DFT-PBEsol gives FeTeO4F (C2/c) (remark: not the ground state) a formation energy of -1.1 eV per atom.
DFT (LDA) predicts that a slab model of the (110) surface of CoTi (around 8 Å in thickness) has a density of states within about 0.2 eV of the Fermi energy of 0.918 states/eV per atom and a maximum site-projected spin moment of 0.000 μ_B.
DFT-PBEsol predicts that Ga2Al2N3P (P3m1) has a unit-cell edge length a of 3.296 Å and a unit cell dimension c of 11.00 Å.
r2SCAN+D3(BJ) predicts that alpha-BeCl2 (Ibam) has a mean atomic volume of 22 Å3/atom. In the lab, BeCl2 (Ibam) shows a volume of 22.58 Å³/atom (diffraction).
DFT-PBEsol gives W5Ge4Si6 (P1) a density of states within about 0.4 eV of the Fermi energy of 0.181 states/eV per atom.
DFT-PBEsol gives Bi substituting for Sn in Mg2SnSe3 (Immm) (1 in 5) (remark: doubtful) a total spin moment ms of the cell of 0.293 μ_B and a maximum site-projected spin moment of 0.048 μ_B.
DFT-PBE gives HfSnO4 (Cmmm) a unit-cell edge length a of 6.847 Å, a b-axis lattice constant of 6.897 Å, a unit cell dimension c of 3.223 Å, a mass density of 7.882 g/cm³, an average nearest-neighbor distance of 2.093 Å and a shortest interatomic contact of 2.086 Å.
DFT-PBEsol gives KLuS2 (C2/m) (at a (10-10) biaxial strain of -1.5%) a unit-cell edge length a of 6.830 Å, a b-axis lattice constant of 3.850 Å and a unit cell dimension c of 7.465 Å.
DFT-PBEsol predicts that Fe3Ni3O8 (R-3m) (remark: doubtful) has a unit-cell edge length a of 5.569 Å, a unit cell dimension c of 14.38 Å, a mass density of 6.083 g/cm³, an average nearest-neighbor distance of 1.898 Å and a mean interatomic distance between iron and its 6 nearest neighbouring atoms of 1.909 Å.
DFT (LDA) gives the (110) facet of CoPdGeSi (P4mm) (4.6 Å thin film) a density of states within about 0.2 eV of the Fermi energy of 0.861 states/eV per atom.
PBE+D3(BJ) gives the (010) facet of orthorhombic MgSiN2 (16.2 Å thin film) an ionization potential of 5.6 eV.
PET-OMat-S (machine-learned potential) predicts that Ba2Mg3HfZrCo2 (Pm) has a modulus of rigidity (Hill average) of 19.87 GPa, a VRH Young's modulus of 50.87 GPa, a frequency of the highest optical mode at Γ in the computed cell of 223.3 1/cm, a ΔE_mix vs. P2/m Ba2Mg3Zr2Co2 and P2/m Ba2Mg3Hf2Co2 of 0.357 meV per atom, a Poisson's ratio (Voigt–Reuss–Hill average) of 0.280 and a longitudinal wave velocity of the polycrystalline aggregate of 3.480 km s⁻¹.
vdW-DF-C09 predicts that neutral V_Cu in fluorite-type Al2Cu (Fm-3m) (24-site supercell, μ_Al at the Al-rich limit) (remark: doubtful: it includes the strain energy of another functional's geometry) has a formation energy E_f of 1.1 eV.
TPSS predicts that W_Zr in HfZr2TiN4 (P4/mmm) (25% W-doped) has a density of states within about 0.4 eV of the Fermi energy of 0.367 states/eV per atom.
DFT (LDA) predicts that the (10-10) facet of kagome FeGe (10.0 Å thin film) has a computed Eg of 0.0 eV. Measurements on bulk FeGe (hexagonal kagome (CoSn type), P6/mmm) find a band gap of 0 eV (metallic, no gap).
DFT-r2SCAN gives a neutral Si interstitial in LaRuSi (P4/nmm) (24-atom cell, from the pure elements) (remark: doubtful: it includes the strain energy of another functional's geometry) a formation energy E_f of 1.5 eV.
DFT-PBE gives a (10-10) film of AuCuSn2 (about 7 Å thick, with Bi for the outermost Sn) a computed Eg of 0.0 eV.
DFT (LDA) gives Li2ClF (P4/mmm) (remark: doubtful: it includes the strain energy of another functional's geometry) a ΔE_mix vs. Fm-3m LiF and Fm-3m LiCl of 195.4 meV per atom.
DFT-r2SCAN predicts that the (110) facet of SrB6 (Pm-3m) (14.8 Å thin film) has an average nearest-neighbor distance of 1.881 Å, a film thickness (nucleus to nucleus) of 13.54 Å and a shortest interatomic contact of 1.610 Å.
DFT (LDA) predicts that neutral V_S in molybdenite (MoS2) (P63/mmc) (24-site supercell, μ_S at the S-rich limit) (remark: doubtful: it includes the strain energy of another functional's geometry) has a formation energy E_f of 3.4 eV.
HSE06@PBE gives the (100) facet of GeSiO4 (P-421m) (8.7 Å thin film) a computed Eg^dir of 4.605 eV.
DFT-PBEsol gives Zn2InGaAl2O8 (C2/m) (remark: doubtful) a hole eff. mass (directional harmonic avg.) of 2.101 m_e.
SCAN predicts that SnSi2 (I4/mmm) has a density of states within about 0.2 eV of the Fermi energy of 0.434 states/eV per atom and a ⟨vF⟩ of 13.17 10⁵ m/s.
vdW-DF-cx gives neutral Se_i in PdSe2 (Pa-3) (24-site supercell, μ_Pd at the Pd-rich limit) (remark: doubtful: it includes the strain energy of another functional's geometry) a formation energy E_f of 3.3 eV.
HSE06@PBE predicts that the (10-10) facet of Li2HCl (R-3m) (3.8 Å thin film) has an electron affinity (EA) of 2.0 eV.
DFT-PBE gives the (100) facet of WCrSi4 (Cmmm) (9.0 Å thin film) (remark: doubtful) a density of states within about 0.2 eV of the Fermi energy of 0.646 states/eV per atom.
DFT-PBE gives the (11-20) surface of ScZnInO4 (R3m) (8.6 Å film) a γ_surf of 1.0 J m⁻².
PBE+D3 gives the (010) facet of MgZn3O4 (Amm2) (11.9 Å thin film) an electron affinity (EA) of 5.8 eV.
rev-vdW-DF2 predicts that Ge2SSe (Pmn21) has a modulus of rigidity (Hill average) of 20.26 GPa, a VRH Young's modulus of 49.32 GPa and a Poisson's ratio (Voigt–Reuss–Hill average) of 0.217.
MS2 predicts that HfGe2 (Cmcm) (remark: doubtful: it includes the strain energy of another functional's geometry) has a formation energy of -0.6 eV per atom.
DFT-PBEsol gives the (110) facet of Pb2OFCl (Cmme) (8.0 Å thin film) a computed Eg of 2.5 eV.
DFT (LDA) predicts that B3PAsSb (P3m1) has a mean atomic volume of 14 Å3/atom.